1. Rh$_5$Ta$_3$ [Cmmm, no. 65], +2.4% (010) biaxial strain, out-of-plane dimension fixed: mBEEF density of electronic states g(E) within roughly 0.2 eV on either side of the Fermi level 0.730 states/eV per atom
2. ScHfCu4Ga2 [P4/mmm]: MACE-MPA-0 (machine-learned potential) B$_0$ 97 GPa
3. Pt$_3$SSe$_3$Te$_2$ [Cm, no. 8], (001) in-plane biaxial strain of +2%: PET-OMat-S (machine-learned potential) elastic strain energy 7.582 meV per atom, average in-plane normal stress (+ tensile, − compressive) 2.678 GPa
4. C$_{16}$H$_{30}$Si$_2$ [P$\bar{1}$, no. 2], under 2 GPa pressure: r2SCAN+D3(BJ) (remark: doubtful) m$_e$* 3.66 m₀
5. Sb2InSn [P4/mmm], -2% biaxial strain in the (001) plane: PBEsol calculated E$_g$ 0.00 eV
6. SrPbCo4C4 [I422]: MACE-MPA-0 (machine-learned potential) lowest ω$_{opt}$(Γ) (< 0 if imaginary) -26.88 cm-1
7. beta-acetonitrile (ethanenitrile) [Cmc2$_1$, no. 36], under 3 GPa pressure: r2SCAN+D4 m$_e$* 0.98 m₀
8. Nb$_2$Ta$_9$ [C2/m, no. 12]: PET-OMAD-S (machine-learned potential) E$_f$ 0.00 eV atom⁻¹
9. SnTi$_4$S$_{10}$ [C2/m, no. 12]: r2SCAN+D3(BJ) mean distance between the titanium site and the 6 closest atoms 2.429 Å
10. Au$_5$Ir$_3$ [P4/mmm, no. 123]: HSE06 density of electronic states g(E) within roughly 0.2 eV on either side of the Fermi level 0.589 states/eV per atom
11. In$_3$CuAg$_{12}$ [P4/mmm, no. 123], uniaxially strained by +1.2% along [110]: PBEsol density of electronic states g(E) within roughly 0.4 eV on either side of the Fermi level 0.288 states/eV per atom, uniaxial stress (tension positive) 1.151 GPa
12. NiPt$_4$Mn$_3$ [Cmmm, no. 65], uniaxially strained by +1.2% along [100]: r2SCAN magnetic moment per atom 0.00 μB per atom
13. Pd4Ag5 [Immm], +3% biaxial strain in the (100) plane: r2SCAN first-shell Ag bond distance (max.) 2.998 Å, out-of-plane strain ε$_⊥$ for the (100) orientation -2.415 %
14. ordered W$_{0.6}$Mo$_{0.4}$ [Fmmm, no. 69], uniaxially strained by -0.75% along [001]: r2SCAN (remark: doubtful) elastic strain energy 1.012 meV per atom
15. Ni5GaP [P4/mmm], -1% biaxial strain in the (100) plane: HSE06 cell volume per atom 11.1 A^3/atom
16. HgLi$_2$GeS$_2$Se$_2$ [Fmm2, no. 42], (001) in-plane biaxial strain of -2%: SCAN+rVV10 calculated E$_g$^dir 1.555 eV
17. MoO3-II [P21/m]: r2SCAN+rVV10 cell volume per atom 12.3 A^3/atom [lab value: MoO3 (Pnma): volume = 12.68 Å³/atom (293 K, diffraction)]
18. InAu$_2$Co$_2$Sb [P$\bar{6}$m2, no. 187]: AM05 (remark: doubtful: it includes the strain energy of another functional's geometry) E$_f$ 0.13 eV atom⁻¹
19. C$_7$H$_7$IN$_2$S [P$\bar{1}$, no. 2], under 2 GPa pressure: LDA calculated E$_g$ 2.79 eV
20. ordered Cs$_{0.5}$K$_{1.5}$S [Ibam, no. 72]: PBEsol m$_e$* 0.36 m₀
21. AgPd$_2$Sr$_2$ [C2/c, no. 15]: PBEsol+SOC calculated E$_g$ 0.00 eV
22. GaLiK$_2$F$_6$ [Fm$\bar{3}$m, no. 225]: r2SCAN calculated E$_g$^dir 7.512 eV
23. Ru$_2$Mo [C2/m, no. 12], uniaxially strained by +2% along [100]: PBEsol density of electronic states g(E) within roughly 0.2 eV on either side of the Fermi level 0.837 states/eV per atom, elastic strain energy 7.127 meV per atom, uniaxial stress (tension positive) 8.058 GPa
24. Dy3Li3Si2Ge [P-62m], on the lattice of Dy3Ag3Si2Ge: HSE06 density of electronic states g(E) within roughly 0.2 eV on either side of the Fermi level 0.062 states/eV per atom, degree of spin polarisation around E$_F$ 19.64 %, largest on-site spin moment 5.043 μB